monoclinic P2S [P21/m, no. 11]; r²SCAN+D3(BJ); unit-cell edge length a 5.254 angstrom; cell parameter along the b axis 3.249 angstrom; cell length c 7.227 angstrom; density ρ 2.666 g/cm3; mean nearest-neighbour (NN) spacing 2.189 angstrom; average bond length from S to its 2 closest atoms 2.172 angstrom
tetragonal NbNi [P4/nmm, no. 129]; DFT (r2SCAN); unit-cell edge length a 3.157 angstrom; cell length c 5.774 angstrom; density ρ 8.750 g/cm3; mean nearest-neighbour (NN) spacing 2.579 angstrom; average bond length from Nb to its 14 closest atoms 2.881 angstrom
trigonal Cd2Zn4Se3Te3 [P3m1, no. 156]; DFT (r2SCAN); unit-cell edge length a 4.267 angstrom; cell length c 21.04 angstrom; density ρ 5.537 g/cm3; mean nearest-neighbour (NN) spacing 2.569 angstrom
monoclinic Sn2PtS4Se2 [C2/m, no. 12], biaxially strained by -1% in the (100) plane; r²SCAN+D3(BJ); unit-cell edge length a 13.21 angstrom; cell parameter along the b axis 3.647 angstrom; cell length c 8.759 angstrom; density ρ 5.852 g/cm3; mean nearest-neighbour (NN) spacing 2.483 angstrom; shortest S–neighbor distance in the first coordination shell 2.389 angstrom
tetragonal InAl2PAs2 [I-4m2, no. 119], ε_[110] = -3%, uniaxial; DFT (r2SCAN); unit-cell edge length a 4.021 angstrom; cell length c 17.44 angstrom; density ρ 4.121 g/cm3; mean nearest-neighbour (NN) spacing 2.451 angstrom; shortest In–neighbor distance in the first coordination shell 2.599 angstrom; distance from In to its farthest first-shell neighbor 2.599 angstrom
trigonal Sr3TiAl2O9 [P-3m1, no. 164]; DFT (r2SCAN); unit-cell edge length a 5.419 angstrom; cell length c 6.647 angstrom; density ρ 4.997 g/cm3; mean nearest-neighbour (NN) spacing 2.065 angstrom; shortest Al–neighbor distance in the first coordination shell 1.898 angstrom; distance from Al to its farthest first-shell neighbor 1.904 angstrom
diamond-cubic germanium [Fd-3m, no. 227]; DFT (r2SCAN); unit-cell edge length a 5.675 angstrom; density ρ 5.280 g/cm3; mean nearest-neighbour (NN) spacing 2.457 angstrom; average bond length from Ge to its 4 closest atoms 2.457 angstrom; vs experiment: a = 5.66 Å (diamond), density = 5.33 g/cm³ (cubic, 298 K)
TaNbPdNi [P4mm]; DFT (r2SCAN); unit-cell edge length a 3.210 angstrom; cell length c 5.984 angstrom; density ρ 11.82 g/cm3; mean nearest-neighbour (NN) spacing 2.639 angstrom
trigonal NbMoS3Se [P3m1, no. 156]; rVV10; unit-cell edge length a 3.332 angstrom; cell length c 12.45 angstrom; density ρ 5.049 g/cm3; mean nearest-neighbour (NN) spacing 2.492 angstrom
hexagonal magnesium cyanamide [P63/mmc, no. 194], at p = 3 GPa; DFT (r2SCAN); unit-cell edge length a 3.212 angstrom; cell length c 9.393 angstrom; density ρ 2.545 g/cm3; mean nearest-neighbour (NN) spacing 1.460 angstrom; shortest N–neighbor distance in the first coordination shell 1.223 angstrom; distance from N to its farthest first-shell neighbor 1.223 angstrom
tetragonal RbK2H2F [I4/mmm, no. 139], biaxially strained by -0.75% in the (001) plane; DFT (r2SCAN); unit-cell edge length a 3.959 angstrom; cell length c 16.92 angstrom; density ρ 2.312 g/cm3; mean nearest-neighbour (NN) spacing 2.789 angstrom; shortest K–neighbor distance in the first coordination shell 2.776 angstrom; distance from K to its farthest first-shell neighbor 2.812 angstrom
BaB2GeO6 [R-3], -0.75% uniaxial strain along [0001]; DFT (r2SCAN); unit-cell edge length a 4.861 angstrom; cell length c 17.14 angstrom; density ρ 4.654 g/cm3; mean nearest-neighbour (NN) spacing 1.560 angstrom; shortest B–neighbor distance in the first coordination shell 1.376 angstrom; distance from B to its farthest first-shell neighbor 1.376 angstrom
monoclinic SnPbGe4S2Te4 [Cm, no. 8]; hybrid DFT (HSE06); unit-cell edge length a 22.97 angstrom; cell parameter along the b axis 4.165 angstrom; cell length c 7.222 angstrom; density ρ 6.030 g/cm3; mean nearest-neighbour (NN) spacing 2.774 angstrom; angle between the a and c axes of the conventional cell 108.3 deg
orthorhombic HfAl5 [Cmmm, no. 65], ε_[001] = +2%, uniaxial; DFT (r2SCAN); unit-cell edge length a 4.001 angstrom; cell parameter along the b axis 12.47 angstrom; cell length c 4.030 angstrom; density ρ 5.175 g/cm3; mean nearest-neighbour (NN) spacing 2.829 angstrom; shortest Hf–neighbor distance in the first coordination shell 2.839 angstrom
gamma-silicon nitride [Fd-3m, no. 227], biaxially strained by +2% in the (111) plane; hybrid DFT (HSE06); unit-cell edge length a 7.803 angstrom; density ρ 3.924 g/cm3; mean nearest-neighbour (NN) spacing 1.818 angstrom; shortest Si–neighbor distance in the first coordination shell 1.770 angstrom; distance from Si to its farthest first-shell neighbor 1.897 angstrom; strain along the (111) plane normal -0.438 %; vs experiment: unstrained Si3N4 (cubic spinel (gamma), Fd-3m): a = 7.738 Å (powder, quoted from earlier experiment); unstrained Si3N4 (cubic spinel, Fd-3m): density = 4 g/cm³ (X-ray density, X-ray diffraction)
Mg5SSe4 [I4/mmm], -0.75% biaxial strain in the (001) plane; DFT (r2SCAN); unit-cell edge length a 3.807 angstrom; cell length c 27.21 angstrom; density ρ 3.953 g/cm3; mean nearest-neighbour (NN) spacing 2.663 angstrom; shortest Se–neighbor distance in the first coordination shell 2.678 angstrom; distance from Se to its farthest first-shell neighbor 2.801 angstrom
trigonal BaMgAu2Al2 [P-3m1, no. 164]; DFT (r2SCAN); unit-cell edge length a 4.495 angstrom; cell length c 7.950 angstrom; density ρ 7.276 g/cm3; mean nearest-neighbour (NN) spacing 2.829 angstrom
MgCdZn2S4 [Cm]; DFT (r2SCAN); unit-cell edge length a 13.06 angstrom; cell parameter along the b axis 3.928 angstrom; cell length c 6.864 angstrom; density ρ 3.788 g/cm3; mean nearest-neighbour (NN) spacing 2.374 angstrom; angle between the a and c axes of the conventional cell 99.77 deg
Ti2ZrS4Se2 [P3m1], +0.5% biaxial strain in the (0001) plane; r²SCAN+D3(BJ); unit-cell edge length a 3.561 angstrom; cell length c 17.51 angstrom; density ρ 4.087 g/cm3; mean nearest-neighbour (NN) spacing 2.500 angstrom; shortest S–neighbor distance in the first coordination shell 2.427 angstrom; distance from S to its farthest first-shell neighbor 2.525 angstrom
rhombohedral Sc2ZnSnO6 [R3, no. 146], ε_[0001] = -1%, uniaxial; DFT (r2SCAN); unit-cell edge length a 5.318 angstrom; cell length c 14.13 angstrom; density ρ 5.328 g/cm3; mean nearest-neighbour (NN) spacing 2.034 angstrom; shortest Sn–neighbor distance in the first coordination shell 2.027 angstrom; distance from Sn to its farthest first-shell neighbor 2.132 angstrom
CsRbZnTe [F-43m]; DFT (r2SCAN); unit-cell edge length a 8.810 angstrom; density ρ 3.996 g/cm3; mean nearest-neighbour (NN) spacing 3.815 angstrom
tetragonal CaRh2TlPb [I4mm, no. 107], at p = 5 GPa; DFT (r2SCAN); unit-cell edge length a 4.284 angstrom; cell length c 11.75 angstrom; density ρ 10.13 g/cm3; mean nearest-neighbour (NN) spacing 2.752 angstrom; average distance from the Pb site to its 4 nearest neighbors 2.608 angstrom
cubic TiRhAs [F-43m, no. 216]; hybrid DFT (HSE06); unit-cell edge length a 5.823 angstrom; density ρ 7.592 g/cm3; mean nearest-neighbour (NN) spacing 2.521 angstrom; shortest Ti–neighbor distance in the first coordination shell 2.521 angstrom; distance from Ti to its farthest first-shell neighbor 2.521 angstrom
monoclinic Ge2SnS2Te [Cm, no. 8]; DFT-PBEsol; unit-cell edge length a 6.919 angstrom; cell parameter along the b axis 3.989 angstrom; cell length c 10.01 angstrom; density ρ 5.480 g/cm3; mean nearest-neighbour (NN) spacing 2.706 angstrom; average bond length from Te to its 3 closest atoms 2.811 angstrom